Calculated properties

RbIF2 (P63/mmc), on the lattice of CsIF2
functional: vdW-DF3-opt1
remark: without LO-TO splitting
maximum zone-center phonon frequency (no LO-TO splitting): 450 1/cm

ZrAlSb<sub>2</sub> (Amm2)
functional: PBEsol
remark: without LO-TO splitting
maximum zone-center phonon frequency (no LO-TO splitting): 287 1/cm

Sr2ZrTiN4 (P4mm), on the lattice of Ba2ZrTiN4
functional: r2SCAN
remark: without LO-TO splitting
maximum zone-center phonon frequency (no LO-TO splitting): 762 1/cm

MnCu2SiS4 (Pmn21)
functional: PBEsol
remark: without LO-TO splitting
maximum zone-center phonon frequency (no LO-TO splitting): 504 1/cm

SnTaF<sub>6</sub> (Fm-3m), on the lattice of FeTaF6
functional: PET-OMat-S (machine-learned potential)
remark: without LO-TO splitting
maximum zone-center phonon frequency (no LO-TO splitting): 773 1/cm

BaSrF<sub>2</sub> (R-3m), -1.5% biaxial strain in the (0001) plane
functional: PET-MAD-S 1.6 (machine-learned potential)
remark: without LO-TO splitting
maximum zone-center phonon frequency (no LO-TO splitting): 286 1/cm

rhombohedral KNbO3 (R3m)
functional: LDA
remark: without LO-TO splitting
maximum zone-center phonon frequency (no LO-TO splitting): 562 1/cm
measured: highest zone-centre phonon = 600 cm⁻¹ (A1(TO) frequency)

BaSr2HfSn2O9 (P3m1)
functional: r2SCAN
remark: without LO-TO splitting
maximum zone-center phonon frequency (no LO-TO splitting): 827 1/cm

NbNi<sub>2</sub>Ga (P4/mmm)
functional: SevenNet-0 (machine-learned potential)
remark: without LO-TO splitting
maximum zone-center phonon frequency (no LO-TO splitting): 204 1/cm

Ta2Nb2Pt (Cm), +3.6% uniaxial strain along [010], other dimensions held
functional: SevenNet-l3i5 (machine-learned potential)
remark: without LO-TO splitting
maximum zone-center phonon frequency (no LO-TO splitting): 166 1/cm

PbTi2SnO6 (Amm2)
functional: SevenNet-0 (machine-learned potential)
remark: without LO-TO splitting
maximum zone-center phonon frequency (no LO-TO splitting): 794 1/cm

Ca<sub>2</sub>Ag (I4/mcm)
functional: vdW-DF3-opt1
remark: without LO-TO splitting
maximum zone-center phonon frequency (no LO-TO splitting): 180 1/cm

InZn2 (C2/m)
functional: LDA
remark: without LO-TO splitting
maximum zone-center phonon frequency (no LO-TO splitting): 145 1/cm

NbTiGeSi3 (C2)
functional: PET-OMat-S (machine-learned potential)
remark: without LO-TO splitting
maximum zone-center phonon frequency (no LO-TO splitting): 388 1/cm

Rb2AsF5 (I4mm), on the lattice of Cs2AsF5
functional: LDA
remark: without LO-TO splitting
maximum zone-center phonon frequency (no LO-TO splitting): 599 1/cm

Cd<sub>7</sub>S<sub>2</sub>Se<sub>3</sub>Te<sub>2</sub> (R3m)
functional: PBEsol
remark: without LO-TO splitting
maximum zone-center phonon frequency (no LO-TO splitting): 278 1/cm

pyrite-type SiN<sub>2</sub>, +2% uniaxial strain along [111]
functional: LDA
remark: without LO-TO splitting
maximum zone-center phonon frequency (no LO-TO splitting): 1034 1/cm

BeZnSe2 (R-3m)
functional: PBEsol
remark: without LO-TO splitting
maximum zone-center phonon frequency (no LO-TO splitting): 358 1/cm

Sc<sub>6</sub>SiGeC<sub>2</sub> (Fm-3m), +0.8% biaxial strain in the (001) plane
functional: PBEsol
remark: without LO-TO splitting
maximum zone-center phonon frequency (no LO-TO splitting): 592 1/cm

RbLaAu2Br6 (R3)
functional: MACE-MPA-0 (machine-learned potential)
remark: without LO-TO splitting
maximum zone-center phonon frequency (no LO-TO splitting): 157 1/cm

RbCsMgBrCl3 (I4mm), +3% biaxial strain in the (001) plane, other dimensions held
functional: PET-OMAD-S (machine-learned potential)
remark: without LO-TO splitting
maximum zone-center phonon frequency (no LO-TO splitting): 285 1/cm

Hf4AlPC2 (P-6m2), on the lattice of Hf4InPC2
functional: PBEsol
remark: without LO-TO splitting
maximum zone-center phonon frequency (no LO-TO splitting): 557 1/cm

Ga5Al2As4Sb3 (R3m), -1.5% biaxial strain in the (10-10) plane
functional: r2SCAN
remark: without LO-TO splitting
maximum zone-center phonon frequency (no LO-TO splitting): 382 1/cm

YZr3 (P4/mmm)
functional: r2SCAN
remark: without LO-TO splitting
maximum zone-center phonon frequency (no LO-TO splitting): 176 1/cm